DFT results

Calculations on Ag5Al6 [Cm] with r2SCAN meta-GGA yield an atomic volume of 16 Å3/atom.
Calculations on rhombohedral Lu3Mg2MnS8 [R-3m, no. 166] with r2SCAN meta-GGA yield a manganese electric field gradient (EFG) asymmetry parameter of 0.00, a Mn quadrupolar coupling constant C_Q (absolute value) of 4.54 MHz and a highest nuclear quadrupole resonance frequency of manganese of 1.36 MHz.
Calculations on hexagonal TaNbSe4 [P-6m2, no. 187] with r2SCAN+rVV10 yield an absolute value of the spin moment μ_S at the Ta site (SOC included) of 0.41 Bohr magnetons, an absolute value of the spin moment μ_S at the Nb site (SOC included) of 0.53 Bohr magnetons and a total spin magnetic moment with spin-orbit coupling of 1.66 μB per formula unit.
Calculations on monoclinic GdNbO4 [P2/c, no. 13] with r2SCAN meta-GGA yield a CBM effective mass of 2.40 mₑ.
With r2SCAN+rVV10, we obtain for monoclinic Ba5GeBr5 [C2/m, no. 12] an ε_1 at 633 nm of 2.5 and an imaginary part of the dielectric function at 633 nm of 3.2.
Calculations on hexagonal Mg3Pd2PtIn3 [P-62m, no. 189] with r2SCAN meta-GGA yield an In quadrupolar coupling constant C_Q (absolute value) of 94.3 MHz and a highest nuclear quadrupole resonance frequency of indium of 15.4 MHz.
With r2SCAN meta-GGA, we obtain for tetragonal ZrNi4Al8 [I4/mmm, no. 139] an Im ε_inter at ħω = 0.5 eV of 77, an Im ε_inter at ħω = 0.75 eV of 48, an Im ε_inter at ħω = 1 eV of 36, an Im ε_inter at ħω = 1.25 eV of 27, an Im ε_inter at ħω = 1.5 eV of 23 and an Im ε_inter at ħω = 2 eV of 17.
Calculations on monoclinic Na2Sc2ZrSe6 [C2/m, no. 12] with r2SCAN+rVV10 yield an E_hull of 6 meV atom⁻¹, a cohesive energy E_c of 4.75 eV atom⁻¹ and a crystallographic density D_x of 4.34 g/cm³.
Calculations on orthorhombic Ba3InSb3 [Cmce, no. 64] with r2SCAN+rVV10 shifted to the HSE06 gap yield a calculated absorption onset relative to the band gap of 0.33 eV, a direct optical absorption onset E_onset at 10 μm⁻¹ of 1.71 eV, a direct absorption coefficient at 589 nm of 21 per μm and an ideal solar cell efficiency η (thickness L = 0.5 μm, direct absorption) of 18.3 %.
Calculations on triclinic Y4Ni3MnO12 [P-1, no. 2] with r2SCAN+U yield a bulk modulus K of 193 GPa.
With r2SCAN+rVV10, we obtain for triclinic VTeSe4 [P-1, no. 2] a nearest-neighbour spacing d(Se–Se) of 2.36 Å, a shortest V–Se distance of 2.50 Å and a nearest-neighbour spacing d(Te–Te) of 2.73 Å.
With r2SCAN meta-GGA, we obtain for tetragonal NaEuMo2O8 [I-4, no. 82] an effective DOS N_v (T = 300 K) of 1.7e+20 cm⁻³, a spacing between the uppermost valence band and the next one of like spin of 0.00 eV and an absolute VBM↑–VBM↓ separation of 0.12 eV.
Calculations on cubic Co3InB [Pm-3m, no. 221] with r2SCAN meta-GGA yield a free-carrier plasma frequency of 2.46 eV, an RMS Fermi velocity of 2.66 ×10⁵ m/s and a ρ·λ of 22.3 ×10⁻¹⁶ Ω m².
With r2SCAN meta-GGA, we obtain for HfTiCo2Sb2 [Pm] a modulus of elasticity in shear of 87.3 GPa, an E of 220 GPa, a lateral contraction ratio ν of 0.26, a crystallographic density D_x of 9.29 g/cm³, a hydrostatic bulk modulus of 153 GPa and an elastic anisotropy (universal index) of 0.12.
Calculations on Lu3Y13O24 [C2] with r2SCAN meta-GGA yield a stiffness coefficient c11 of 246 GPa, a stiffness coefficient c12 of 114 GPa, a stiffness coefficient c13 of 94.6 GPa, a stiffness coefficient c22 of 227 GPa, a stiffness coefficient c23 of 114 GPa and a stiffness coefficient c33 of 247 GPa.
Calculations on orthorhombic ScZr2Cu3Al3 [Amm2, no. 38] with r2SCAN meta-GGA yield an atomic volume of 16 Å3/atom.
Calculations on cubic GaNb4Te4Se4 [F-43m, no. 216] with r2SCAN+rVV10 yield a centre of gravity of the occupied Te 5s states with respect to the top of the valence band of -11.24 eV, an electron occupation of the 5p subshell per tellurium atom of 4.3, a centre of gravity of the occupied Te 5p states with respect to the top of the valence band of -2.69 eV, an electron occupation of the 4p subshell per selenium atom of 4.3 and a centre of gravity of the occupied Se 4p states with respect to the top of the valence band of -3.24 eV.
With r2SCAN meta-GGA, we obtain for tetragonal TiTaIrPt [I-4m2, no. 119] an electron occupation of the 5d subshell per platinum atom of 8.8 and a centroid of the occupied Pt 5d PDOS (E_F = 0) of -4.39 eV.
With r2SCAN meta-GGA, we obtain for NiCoS4 [P21/c] a free-carrier plasma frequency of 1.94 eV, an RMS Fermi velocity of 3.65 ×10⁵ m/s, a ρ·λ of 51.5 ×10⁻¹⁶ Ω m², a smallest principal plasma frequency of 1.72 eV, an ω_p,max of 2.12 eV and a product of bulk resistivity and mean free path (ρ_0λ) along the optimal axis of 42.6 ×10⁻¹⁶ Ω m².
Calculations on CaRhGa5 [P4/mmm] with r2SCAN meta-GGA yield a wavelength at the reflectance minimum of 480 nm and a reflectance R(λ_dip) of 59 %.
Calculations on tetragonal Cs3CdCl5 [I4/mcm, no. 140] with r2SCAN+rVV10 yield a Bader partial charge averaged over Cs sites of 0.87 e, a Bader partial charge averaged over Cd sites of 1.13 e and a Bader partial charge averaged over Cl sites of -0.75 e.
Calculations on monoclinic Ta6NbMo2 [C2/m, no. 12] with r2SCAN meta-GGA yield a Ta 5d partial density of states at the Fermi level per eV per Ta atom of 0.92, a Nb 4d partial density of states at the Fermi level per eV per Nb atom of 0.82 and a Mo 4d partial density of states at the Fermi level per eV per Mo atom of 0.54.
With r2SCAN meta-GGA, we obtain for monoclinic ZnSc6Se3S2 [C2/m, no. 12] an Im ε_inter at ħω = 0.5 eV of 28, an Im ε_inter at ħω = 0.75 eV of 20, an Im ε_inter at ħω = 1 eV of 23, an Im ε_inter at ħω = 1.25 eV of 21, an Im ε_inter at ħω = 1.5 eV of 16 and an Im ε_inter at ħω = 2 eV of 9.2.
With r2SCAN+U, we obtain for monoclinic Sr2NiMoO6 [P21/c, no. 14] an atomic volume of 12 Å3/atom. Experimentally, Sr2NiMoO6 (I4/m) has a volume of 12.16 Å³/atom (diffraction).
Calculations on cubic TiVMo2 [F-43m, no. 216] with r2SCAN meta-GGA yield a shortest Ti–Mo distance of 2.71 Å, a shortest Ti–V distance of 2.71 Å and a shortest V–Mo distance of 2.71 Å.
Calculations on orthorhombic Gd4O4Se3 [Amm2, no. 38] with r2SCAN meta-GGA yield an electron occupation of the 4p subshell per selenium atom of 4.5 and a centre of gravity of the occupied Se 4p states with respect to the top of the valence band of -2.44 eV.
With r2SCAN+rVV10, we obtain for monoclinic TiTeSe4 [P2/m, no. 10] an electric field gradient (EFG) V_zz at titanium nuclei of -1.51 ×10²¹ V/m², a titanium electric field gradient (EFG) asymmetry parameter of 0.37, a Ti quadrupolar coupling constant C_Q (absolute value) of 9.01 MHz, a highest nuclear quadrupole resonance frequency of titanium of 1.90 MHz, an electric field gradient (EFG) V_zz at tellurium nuclei of 7.12 ×10²¹ V/m² and a tellurium electric field gradient (EFG) asymmetry parameter of 0.02.
Calculations on Ba3GaS4Cl [Pnma] with r2SCAN+rVV10 yield an electron density-of-states effective mass of 0.68 mₑ, an effective density of states in the conduction band at 300 K of 1.4e+19 cm⁻³, an energy distance from the lowest conduction band to the next of 0.12 eV, a valence-band hole effective mass of 1.8 mₑ, a valence band DOS mass of 2.1 mₑ and an effective DOS N_v (T = 300 K) of 7.6e+19 cm⁻³.
Calculations on monoclinic CrXeF6 [P21/c, no. 14] with r2SCAN+U+rVV10 yield an electric field gradient (EFG) V_zz at chromium nuclei of 7.78 ×10²¹ V/m², a chromium electric field gradient (EFG) asymmetry parameter of 0.32, a Cr quadrupolar coupling constant C_Q (absolute value) of 28.2 MHz, a highest nuclear quadrupole resonance frequency of chromium of 14.3 MHz, an electric field gradient (EFG) V_zz at xenon nuclei of 251 ×10²¹ V/m² and a xenon electric field gradient (EFG) asymmetry parameter of 0.02.
Calculations on CuMg2WO6 [P21/c] with r2SCAN meta-GGA yield an effective electron mass at 3° to the a direction of 3.0 mₑ, an electron effective mass along b of 3.1 mₑ and an electron mass 3° off the ab-plane normal of 36 mₑ.
Calculations on orthorhombic La2Pt4Al5 [Fmmm, no. 69] with r2SCAN meta-GGA yield a DOS at E_F with SOC of 0.35 per eV per atom and an atomization energy per atom with SOC of 5.27 eV atom⁻¹.
With r2SCAN+U, we obtain for trigonal ZnMn3Nb2O9 [P3c1, no. 158] a CBM effective mass of 0.84 mₑ.